DFT results

MnRbSb (P4/nmm, No. 129) by DFT (PBE) → volume 32 Å³/atom; vs lab value: volume 31.60 Å³/atom (diffraction)